First-principles data

LuInTe2 (R3m, No. 160) by r2SCAN meta-GGA -> V/N 33 A^3/atom
LaMnSi (P4/nmm, No. 129) by r2SCAN meta-GGA (remark: doubtful: it relaxed to a cell whose proportions differ from the given one's by over 8%) -> ΔEf -0.6 eV/atom
antifluorite Rb2O (Fm-3m) by SevenNet-l3i5 (machine-learned potential) -> V/N 27 A^3/atom [experimental value: volume = 25.52 Å³/atom (diffraction)]
ZrMnCoGe (F-43m, No. 216), under biaxial strain of -3% in the (001) plane by HSE06 hybrid DFT -> V/N 13 A^3/atom
Mn2Hg2SeTe3 (P3m1) by rSCAN (remark: not the ground state) -> magnetic moment 1.2 Bohr magnetons per atom
Cs6OTe2 (P-3m1, No. 164) by HSE06 hybrid DFT -> calculated smallest direct gap 2.644 eV
Na2LiSe3 (Cm) by AK13 -> one-third of the trace of the high-frequency dielectric tensor 3.887, isotropically averaged refractive index n(λ → ∞) 1.972
ordered BeS0.2Te0.8 (R3m, No. 160), under biaxial strain of +1% in the (10-10) plane by SevenNet-l3i5 (machine-learned potential) -> V/N 21 A^3/atom
CuAgHgSnS4 (I-4, No. 82), under biaxial strain of +1.5% in the (001) plane by r2SCAN meta-GGA -> softest optical mode frequency at q = 0 (negative if unstable) 32.85 1/cm
ordered Zn0.25Cd0.75As2 (P-3m1, No. 164) by HSE06 hybrid DFT -> ΔEf 0.1 eV/atom
MnZn2CoSe4 (P-42m, No. 111), +0.75% [001] uniaxial strain by HSE06 hybrid DFT -> calculated band gap Eg 1.9 eV
Cd4Hg2Se2TeS3 (C2, No. 5) by SevenNet-0 (machine-learned potential) -> softest optical mode frequency at q = 0 (negative if unstable) 14.50 1/cm
ZrGeO4 (Pmn2_1, No. 31) by rigid-ion Morse (force field) -> bulk modulus B 270 GPa [experimental value: ZrGeO4 (I41/a): bulk modulus = 238 GPa (high-pressure angle-dispersive powder X-ray diffraction)]
ordered W0.25Mo0.75N (Pmm2, No. 25) by optB88-vdW -> density of states within about 0.2 eV of the Fermi energy 0.557 states/eV per atom
ordered Al0.75Ga0.25P0.25As0.25Sb0.5 (Amm2, No. 38) by r2SCAN+D3(BJ) -> V/N 25 A^3/atom
ScAgSe2 (P3m1, No. 156) by r2SCAN meta-GGA -> hole conductivity effective mass (directional harmonic mean) 0.359 mₑ
LaNbGe (P4/nmm, No. 129) by PET-OMat-S (machine-learned potential) -> bulk modulus B 52 GPa
RhAl (P4/mmm, No. 123) by DFT (PBEsol) -> density of states within about 0.2 eV of the Fermi energy 0.286 states/eV per atom, mean magnitude of the group velocity on the Fermi surface 5.194 10⁵ m/s, Drude ħω_p (rms average over x, y and z) 4.936 eV, orientationally averaged ρλ figure of merit 16.89 10⁻¹⁶ Ω m², in-plane Drude plasma frequency 4.912 eV, Drude plasma frequency for light polarized along c 4.922 eV
LaNiO2 (P4/mmm), -3% biaxial strain in the (100) plane, other dimensions held by LDA (VWN) -> density of states within about 0.2 eV of the Fermi energy 0.305 states/eV per atom, mean magnitude of the group velocity on the Fermi surface 5.013 10⁵ m/s, maximum local spin moment 0.000 Bohr magnetons
HfZr2NbN4 (P3m1, No. 156) by r2SCAN meta-GGA -> V/N 12 A^3/atom
RbSrCO3F (P-6m2), +1% biaxial strain in the (10-10) plane by DFT (PBEsol) -> static dielectric constant ε0 8
Zr2PdAl3 (R-3m, No. 166), +1.5% [1-100] uniaxial strain by r2SCAN meta-GGA -> softest optical mode frequency at q = 0 (negative if unstable) 117.4 1/cm
CuAl2Se3I (Cm, No. 8), at p = 8 GPa by DFT (PBEsol) -> V/N 22 A^3/atom
SrPd4Ag (F-43m, No. 216) by PET-OMAD-S (machine-learned potential) -> V/N 18 A^3/atom